Formula  Symmetry  Case  Method  Remark  Result  expt.
Li2AgF3  P-3m1  -  HSE06@PBE  -  calculated band gap 3.74 eV  -
NaZnGa8  C2/m  -  PET-MAD-S 1.6 (machine-learned potential)  without LO-TO splitting  highest optical phonon frequency at Γ 246 1/cm  -
HfZr  P-6m2  -4.5% biaxial strain in the (0001) plane, other dimensions held  r²SCAN  -  DOS within ~0.2 eV of E_F 0.805 states/eV per atom; mean Fermi speed 3.614 10⁵ m/s; E(ε) − E(0) 76.86 meV atom⁻¹; mean biaxial stress (tension positive) -12.83 GPa  -
barium hafnium titanium oxide Ba3HfTi2O9  Amm2  -  SevenNet-l3i5 (machine-learned potential)  -  cell volume per atom 14.1 Å^3/atom  -
lithium strontium niobium oxide LiSr3NbO6  R-3c  -  GGA-PBE  -  elastic stiffness coefficient c33 172.9 GPa; elastic stiffness coefficient c44 40.47 GPa; Poisson's ratio (Hill) 0.280; longitudinal acoustic velocity (polycrystalline average) 5.653 km/s; transverse elastic wave velocity in the polycrystal 3.123 km/s; θ_D^el 425.9 K  -
hexagonal close-packed Nb  -  -  r²SCAN  -  cell volume per atom 18.5 Å^3/atom  Nb (Im-3m): volume 18.07 Å³/atom (diffraction)
VMoN2  P-3m1  +1.5% biaxial strain in the (0001) plane  CHGNet 0.3.0 (machine-learned potential)  -  E(ε) − E(0) 3.199 meV atom⁻¹; mean biaxial stress (tension positive) 3.931 GPa  -
magnesium zinc oxide MgZn2O3  P3m1  +1.2% (0001) biaxial strain  GGA-PBEsol  -  electron band mass 0.22 m_0  -
In3As2P  P3m1  -  GFN1-xTB (tight binding)  -  cell volume per atom 27.5 Å^3/atom  -
SiGe  Cm  +3% uniaxial strain along [100]  HSE06@PBE  doubtful: the step to a band edge, which was taken from another method's bands, may not hold here  calculated band gap 0.65 eV  Si0.5Ge0.5 (alloy, amorphous): optical gap 1.45 eV (film, hydrogenated a-Si,Ge:H, about 50 at.% Ge, glow discharge, Tauc plot)
BN  Fmm2  -1.2% (010) biaxial strain  rev-vdW-DF2  -  cell volume per atom 8.7 Å^3/atom  unstrained BN (F-43m): volume 5.91 Å³/atom (diffraction)
ordered W0.5Mo0.5N  Pmma  -  PET-MAD-S 1.6 (machine-learned potential)  doubtful: the cells may differ in a second way, such as a distortion that only some of them made, so their differences needn't come from the stated change  relative energy vs. Cm ordering 39.29 meV atom⁻¹  -
elpasolite Cs2LiYCl6  -  -  GGA-PBE  -  calculated band gap 4.92 eV  band gap 7.5 eV (estimate from optical spectroscopy)
scandium gallium aluminum oxide ScGaAl2O6  R3  -  PW91  -  calculated band gap 4.69 eV  -
Ag2CuPb  Pmn21  -  r²SCAN  -  density ρ 10.81 g/cm³; mean nearest-neighbour distance 2.821 Å; a-axis length 4.618 Å; c lattice constant 5.981 Å; average nearest-neighbor distance at the 12-coordinate Pb site 3.029 Å  -
GaAlPAs  Pmm2  -2.4% uniaxial strain along [010], other dimensions held  WC  -  directionally averaged hole effective mass (harmonic mean) 0.215 m_0  -
magnesium aluminum oxide MgAl2O4  Imma  -  LDA  -  cell volume per atom 9.1 Å^3/atom  MgAl2O4 (Fd-3m): volume 9.45 Å³/atom (diffraction)
gallium lutetium oxide GaLuO3  R3  at the lattice parameters of GaScO3  PET-MAD-S 1.6 (machine-learned potential)  -  elastic stiffness coefficient c44 51.35 GPa  -
ordered InP0.2Sb0.8  R3m  -0.75% [0001] uniaxial strain  PET-OMAD-S (machine-learned potential)  -  E(ε) − E(0) 0.444 meV atom⁻¹; axial stress under uniaxial loading (tensile positive) -0.559 GPa  -
indium gallium aluminum nitride In2GaAlN4  P3m1  -1% (0001) biaxial strain  GW (G0W0@PBEsol)  -  calculated band gap 1.08 eV  -
barium iron zirconium oxide BaFe2ZrO6  R3  -  rigid-ion Morse (force field)  -  elastic stiffness coefficient c44 55.85 GPa; Poisson's ratio (Hill) 0.297; longitudinal acoustic velocity (polycrystalline average) 6.382 km/s; transverse elastic wave velocity in the polycrystal 3.431 km/s; θ_D^el 493.6 K  -
ScIn2GaO6  R3  +2% uniaxial strain along [1-100]  r²SCAN  -  calculated band gap 3.02 eV  -
β-CoGa  -  -0.8% [111] uniaxial strain  r²SCAN  -  cell volume per atom 11.6 Å^3/atom  unstrained CoGa (Pm-3m): volume 11.98 Å³/atom (diffraction)
copper nickel rhodium sulfide CuNiRh4S8  F-43m  -  PW91  -  DOS within ~0.4 eV of E_F 0.610 states/eV per atom  -
tin niobium oxide SnNbO3  Pm-3m  -  MACE-MPA-0 (machine-learned potential)  -  E_f -1.97 eV atom⁻¹  -
SnSi3  P-4m2  -  AM05  -  bulk modulus B 74 GPa  -
palladium nickel germanide Pd5NiGe3  Amm2  -  BLYP  -  DOS within ~0.2 eV of E_F 0.244 states/eV per atom  -
La2WO6  P212121  +2% uniaxial strain along [010]  PBE0@PBE  -  calculated lowest direct bandgap 5.912 eV  -
In2GeSiO7  Cm  -  GGA-PBEsol  -  lowest Γ-point phonon frequency excluding acoustic modes (imaginary reported as negative) 104.1 1/cm  -
yttrium scandium indium nitride YSc2In3N6  P3m1  -1% (0001) biaxial strain  GGA-PBEsol  -  cell volume per atom 12.2 Å^3/atom  -
Li4Mg2SiGeO8  Pm  -  MACE-MPA-0 (machine-learned potential)  -  bulk modulus B 86 GPa  -
LaYBr3Cl3  P-6  +2.25% biaxial strain in (0001), no Poisson relaxation  r²SCAN  doubtful  electron band mass 3.45 m_0  -